Computed values

AgCs₃Sn₄ (space group Imm2) by r2SCAN meta-GGA → volume 45.0 Å³/atom
GdZnSi (space group I41md) by r2SCAN meta-GGA → bulk modulus 91 GPa
BaCl₃O₃Re (space group P2₁) by r2SCAN+rVV10 → formation energy -2.04 eV atom⁻¹
magnesium hexafluorosilicate (space group P312) by r2SCAN0 → volume 10.0 Å³/atom
VO(AsO4) (space group Cc) by r2SCAN meta-GGA → formation energy -1.85 eV atom⁻¹
Ba₄Cu₂O₉Tl₂ (space group Pmmm) by r2SCAN meta-GGA → lowest energy among non-FM spin configurations, referenced to FM -43 meV per magnetic atom
potassium hexachloromanganate(IV) (space group Fm3̄m) by r2SCAN meta-GGA → formation energy -1.72 eV atom⁻¹
Rb3Cu3Bi2 (space group R-3m) by r2SCAN+rVV10 → magnetic moment per atom 0.00 μB per atom
CdEu₂Pb (space group Fm3̄m) by r2SCAN meta-GGA → shear modulus of elasticity 21.5 GPa, E 54 GPa
Be₄MnNi₂Ti (space group I4/mmm) by r2SCAN+rVV10 → site magnetic moment (max.) 2.88 μB, μ0M 0.15 T, magnitude of the spin polarization at the Fermi level 12 %, lowest energy among non-FM spin configurations, referenced to FM 41 meV per magnetic atom
T-yttrium tantalate (space group I4₁/a) by DFT (PBE) → formation energy -3.25 eV atom⁻¹; vs experimental value: YTaO4 (M' monoclinic, P2/c): formation enthalpy = -2067 kJ/mol, or -3.571 eV/atom (powder, 298 K, oxide melt solution calorimetry with literature oxide enthalpies)
B₄TaTb (space group P6/mmm) by DFT (PBE) (remark: 4f moments left out) → magnetic moment per atom 0.00 μB per atom